At the r2SCAN+rVV10 level, TeBr (C2/m, no. 12) shows a bulk modulus of 17 GPa. At the r²SCAN level, HfN (P63/mmc) shows a bulk modulus of 273 GPa. When HfN (rock salt, Fm-3m) is measured, the bulk modulus is 306 GPa. At the r²SCAN level, Mg2PtSi (P63/mmc) shows a bulk modulus of 108 GPa. At the r²SCAN level, scandium copper silicide (ScCu2Si2) (I4/mmm, no. 139) shows a bulk modulus of 132 GPa. According to r²SCAN, aluminum zirconium nitride (AlZr4N3) (Pm-3m, no. 221) has a bulk modulus of 182 GPa. At the r2SCAN+U level, lanthanum molybdenum oxide (La7Mo7O30) (R-3, no. 148) shows a bulk modulus of 115 GPa. According to r²SCAN, potassium magnesium hydride (K2Mg3H8) (C2/m, no. 12) has a bulk modulus of 28 GPa. According to r²SCAN, intermetallic W5Mn4Ru (P4/mmm, no. 123) has a bulk modulus of 212 GPa. At the r²SCAN level, CaH4P2O8 (P-1) shows a bulk modulus of 50 GPa. At the r²SCAN level, AlB2-type chromium diboride (P6/mmm, no. 191) shows a bulk modulus of 227 GPa. In the lab, CrB2 (P6/mmm) shows a bulk modulus of 230 GPa (powder, high-pressure X-ray diffraction). At the r²SCAN level, intermetallic MnFe2Ga3 (P4/mmm, no. 123) shows a bulk modulus of 123 GPa. According to r²SCAN, zirconium manganese silicide (ZrMnSi2) (Immm, no. 71) has a bulk modulus of 134 GPa. At the r²SCAN level, FeTiTe (F-43m) shows a bulk modulus of 157 GPa. At the r2SCAN+U level, Fe2O(PO4) (C2/c, no. 15) shows a bulk modulus of 166 GPa. At the r2SCAN+U level, V2SiO4 (Fd-3m, no. 227) shows a bulk modulus of 204 GPa. At the r2SCAN+rVV10 level, AlSe (aluminium monoselenide) (R3m, no. 160) shows a bulk modulus of 31 GPa.